Simulation summary

Within r2SCAN meta-GGA, Sc3InO (P63/mmc) is found to have a volume per atom of 17.6 Å³ per atom. Within r2SCAN meta-GGA, alpha-Si3N4 (P31c) is found to have a volume per atom of 10.4 Å³ per atom. As measured, it has a volume of 10.49 Å³/atom (diffraction). Ti3P (I-4) was studied in r2SCAN meta-GGA, where its volume per atom equals 15.3 Å³ per atom. ZrNb4Al2C3 (R-3m) was studied in r2SCAN meta-GGA, where its volume per atom equals 14.3 Å³ per atom. Within r2SCAN+rVV10, Nb3N2 (P63/mmc) is found to have a volume per atom of 12.4 Å³ per atom. Within r2SCAN meta-GGA, Mn3Fe2CoNi3 (Cmmm) is found to have a volume per atom of 12.1 Å³ per atom. Nb9Zn3Ga2C4 (P-6m2) was studied in r2SCAN meta-GGA, where its volume per atom equals 14.9 Å³ per atom. Within r2SCAN meta-GGA, CdIn3GeN5 (C2221) is found to have a volume per atom of 14.6 Å³ per atom. Within r2SCAN meta-GGA, Ca(BF4)2 (I41/acd) is found to have a volume per atom of 13.8 Å³ per atom. Experimentally, Ca(BF4)2 (Pbca) has a volume of 12.56 Å³/atom (diffraction). Hf6BeGe2 (P-62m) was studied in r2SCAN meta-GGA, where its volume per atom equals 18.9 Å³ per atom. Within r2SCAN meta-GGA, Ho3Pt2Al7 (R-3m) is found to have a volume per atom of 18.5 Å³ per atom. VW4B3 (I4/mcm) was studied in r2SCAN meta-GGA, where its volume per atom equals 11.4 Å³ per atom. Within DFT (PBEsol), Sc2Hf4Al3 (P63/mcm) is found to have a volume per atom of 19.6 Å³ per atom. Within r2SCAN+rVV10, Hg4Al2GeTe5Br8 (I-4) is found to have a volume per atom of 31.4 Å³ per atom. ThCoC2 (Amm2) was studied in r2SCAN meta-GGA, where its volume per atom equals 13.1 Å³ per atom. Within r2SCAN meta-GGA, Ni5ZnSi2 (Cmmm) is found to have a volume per atom of 10.8 Å³ per atom.